{"formula": "PbZrO3 (lead zirconate)", "sg": "P4mm", "xc": "PET-OMAD-S (machine-learned potential)", "volume [Å³/atom]": 14, "measured": "PbZrO3 (Pbam): volume 14.27 Å³/atom (100 K, diffraction)"}
{"formula": "trigonal Se", "sg": "P3221", "case": "neutral Se vacancy, 27-atom cell, from the pure elements", "xc": "r²SCAN+D3(BJ)", "remark": "doubtful: it includes the strain energy of another functional's geometry", "defect formation energy [eV]": 1.3}
{"formula": "LaB6", "sg": "Pm-3m", "case": "neutral La interstitial, 28-atom cell, B-rich", "xc": "DFT-PBEsol", "defect formation energy [eV]": 14.4}
{"formula": "1T-hafnium diselenide", "sg": "P-3m1", "case": "Nb-for-Hf substitution, 1 in 9", "xc": "B3LYP", "total magnetization of the cell [Bohr magnetons]": 1.001, "largest single-site spin moment (m_max) [Bohr magnetons]": 0.568}
{"formula": "NbW2Mo", "sg": "Imm2", "case": "(010) surface, 9.1 Å film", "xc": "rev-vdW-DF2", "average DOS within approximately ±0.2 eV of the Fermi level [states/eV per atom]": 0.714}
{"formula": "intermetallic Ta3Nb", "sg": "Fm-3m", "case": "W-for-Ta substitution (next to 4 Nb and 4 Ta), 1 in 24", "xc": "DFT-PBEsol", "average DOS within approximately ±0.4 eV of the Fermi level [states/eV per atom]": 1.254}
{"formula": "L10 NiCu(1 1 0) slab", "sg": "P4/mmm", "case": "10.5 Å film", "xc": "DFT-PBEsol", "average nearest-neighbor distance [Å]": 2.444, "slab thickness between the outermost nuclei [Å]": 8.761, "shortest nearest-neighbor distance [Å]": 2.407}
{"formula": "zinc-blende aluminum phosphide(1 1 0) slab", "case": "5.8 Å film", "xc": "MACE-MPA-0+D3(BJ) (machine-learned potential)", "E_surf [J/m2]": 1.1}